DFT results

| crystal | symmetry | case | measured | functional | remark | result |
|---|---|---|---|---|---|---|
| LiCoPO4 | R-3, No. 148 | - | LiCoPO4 (olivine, orthorhombic, Pnma): saturation moment per atom = 0.5143 μB (along b, pulsed-field magnetization) | DFT-PBE | not the ground state | magnetic moment 0.00 μB per atom |
| NiO | R-3m, No. 166 | - | - | WC | - | electron effective mass m* 0.94 m_e |
| Co5Rh | Pmm2, No. 25 | on the lattice of Ru5Rh | - | optB88-vdW | - | electronic density of states near the Fermi level (within about 0.4 eV) 1.359 states/eV per atom; spin polarization around the Fermi energy -60.63 %; maximum atom-resolved spin moment 1.861 μB |
| Sc2GaAlS6 | R3, No. 146 | - | - | DFT-PBEsol | - | mean atomic volume 19.2 Å³/atom |
| CsCu2F3 | Cmcm, No. 63 | - | - | DFT-PBEsol | - | calculated density 5.333 g/cm^3; mean nearest-neighbour (NN) spacing 2.157 angstrom; unit cell dimension a 5.750 angstrom; unit cell dimension b 13.41 angstrom; unit cell dimension c 5.118 angstrom; average distance from the F site to its first coordination shell 2.149 angstrom |
| WTaO4 | I-4m2, No. 119 | at 12 GPa, started as F222 | - | MACE-MPA-0 (machine-learned potential) | - | relative enthalpy ΔH vs. the I-4m2 polymorph 0.000 meV atom⁻¹ |
| HgPbSTe | R3m, No. 160 | on the lattice of CdPbSTe | - | WC | - | electronic density of states near the Fermi level (within about 0.2 eV) 0.270 states/eV per atom; Fermi velocity averaged over the Fermi surface 5.048 10⁵ m/s |
| orthorhombic CaF2 | - | - | CaF2 (Fm-3m): volume = 13.50 Å³/atom (100 K, diffraction) | DFT-PBEsol | - | mean atomic volume 12.2 Å³/atom |
| 6H-SiC | - | started as P63mc (form 2) | volume = 10.36 Å³/atom (6-layer polytype, diffraction) | Tersoff (force field) | - | mean atomic volume 10.4 Å³/atom |
| Sc6InN7 | Immm | -3% uniaxial strain along [010] | - | DFT-PBE | doubtful: the gap is so narrow that the bands may be inverted | hole effective mass mh* harmonically averaged over directions 0.416 m_e |
| MgCdTe2 | P-4m2 | - | - | DFT-PBEsol | - | lowest q = 0 optical phonon frequency ν_opt (minus sign if imaginary) 41.26 cm^-1; average electronic part of the relative permittivity 6.964 |
| Pb3Zr2O7 | I4/mmm, No. 139 | on the lattice of Ba3Zr2O7 | - | DFT-PBEsol | - | mean nearest-neighbour (NN) spacing 2.240 angstrom; average distance from the Pb site to its first coordination shell 2.921 angstrom |
| In2AlNSb2 | C2/m, No. 12 | - | - | DFT-PBE | - | electronic density of states near the Fermi level (within about 0.4 eV) 0.362 states/eV per atom |
| AuBO2 | R-3m | - | - | MACE-MPA-0 (machine-learned potential) | - | elastic stiffness constant C11 189.0 GPa; elastic stiffness constant C12 510.0 GPa; elastic stiffness constant C13 48.36 GPa; elastic stiffness constant C33 191.6 GPa; elastic stiffness constant C44 -86.39 GPa |
| Ag2Se | Fm-3m, No. 225 | +2.4% biaxial strain in the (001) plane | unstrained Ag2Se (P212121): volume = 19.80 Å³/atom (diffraction) | DFT (r2SCAN) | - | mean atomic volume 21.9 Å³/atom |
| NbWS4 | Cm | +1.6% uniaxial strain along [001] | - | GFN1-xTB (tight binding) | - | electronic density of states near the Fermi level (within about 0.2 eV) 0.720 states/eV per atom; strain energy per atom 1.779 meV atom⁻¹; uniaxial tensile stress (negative in compression) 2.165 GPa |